Computed values

Formula, Symmetry, Method, Remark, Calculated energy band gap [eV], measured
barium beryllium hafnium oxide Ba2Be2HfO6, R-3m, DFT-HSE06, -, 6.33, -
GeCl2F2, P-43m, DFT-HSE06, -, 5.49, -
CsAu, Cmcm, DFT-HSE06, -, 0.36, CsAu (Pm-3m): optical gap = 2.6 eV (optical absorption)
PtBS3, R-3, DFT-HSE06, -, 1.48, -
KCO2F, I41cd, DFT-HSE06, -, 7.64, -
ZnTiS2Cl2, P-3m1, HSEsol, -, 0.90, -
Sm7Rh3 intermetallic, P63mc, DFT-r2SCAN, 4f levels left out, 0.00, -
lithium barium nickel oxide Li6BaNiO6, R-3m, DFT-PBE, -, 1.12, -
Tl2AgAsS4, I-42m, DD-r²SCANH with spin-orbit coupling, -, 1.73, -
potassium gold oxide KAuO2, Pmmm, DFT-HSE06, -, 2.88, -
cesium chromium chloride Cs2CrCl4, Cmce, r²SCAN+rVV10, -, 1.03, -
AgCdMo2F16, P-1, r²SCAN+U, -, 0.22, -
Li9SbAs2, P-3m1, DFT-HSE06, -, 1.41, -
cesium tantalum chloride CsTaCl6, Pmn21, DFT-HSE06, -, 4.06, -
tantalum rhenium palladium selenide Ta14Re2PdSe2, I4/mmm, DFT-r2SCAN, -, 0.00, -
Y3Ru intermetallic, Pnma, DFT-r2SCAN, -, 0.00, -
potassium copper vanadium selenide K2CuVSe4, Fddd, DFT-HSE06, -, 1.92, -
SmMg3N3, R3m, DFT-r2SCAN, 4f levels left out, 1.95, -
sodium magnesium germanide Na2MgGe5, I-42d, DFT-HSE06, -, 1.03, -
ReON, R3m, DFT-PBE, -, 0.00, -
bismuth magnesium vanadium oxide BiMg2VO6, Cmcm, DFT-HSE06, -, 4.69, -
silver indium aluminum selenide Ag2InAlSe4, I-4, DD-r²SCANH with spin-orbit coupling, -, 1.84, -
Rb2RaMgBr6, Fm-3m, DFT-HSE06, -, 4.87, -
V5Fe8Al3, Pm-3m, DFT-r2SCAN, -, 0.00, -
Rb2AgGaI6, P21/c, DFT-HSE06, -, 1.01, -
Rb3TaS4, Pnma, DD-r²SCANH with spin-orbit coupling, -, 5.12, -
yttrium silver sulfide YAgS2, I41md, r²SCANh, -, 1.92, -
CsAuF6, R-3, DFT-HSE06, -, 4.56, -
Ba2SrO6, P-62m, DFT-HSE06, -, 4.48, -
calcium bismuth fluoride Ca2BiF7, I4/mmm, DFT-HSE06, -, 5.94, -
nickel manganese sulfide NiMnS2, P3m1, DFT-HSE06, -, 0.89, -
lithium silicide LiSi, I41/a, DFT-PBEsol, -, 0.00, -